DFT results

Cd₂SiGeP₂Bi₂ [C2]
functional: BEEF-vdW
volume: 29 Å³/atom

CsCdTlCl6 [P312], +1.5% biaxial strain in the (0001) plane
functional: rev-vdW-DF2
volume: 35 Å³/atom

PoTeCl₂ [C2/m]
functional: DFT (LDA)
volume: 28 Å³/atom

Al₄TeSeS₂Br₄ [P1]
functional: rVV10
volume: 29 Å³/atom

AuGe₂SiP₄ [Fmm2]
functional: SevenNet-0 (machine-learned potential)
volume: 21 Å³/atom

huanzalaite (MgWO₄), (001) in-plane biaxial strain of +1.6%
functional: DFT-r2SCAN
volume: 11 Å³/atom
measured: unstrained MgWO4 (P2/c): volume = 11.00 Å³/atom (diffraction)

SNF [P4̄2₁c], under 2 GPa
functional: r2SCAN+rVV10
volume: 13 Å³/atom

Ba₂ScTaO₆ [P4/mmm]
functional: DFT-r2SCAN
volume: 14 Å³/atom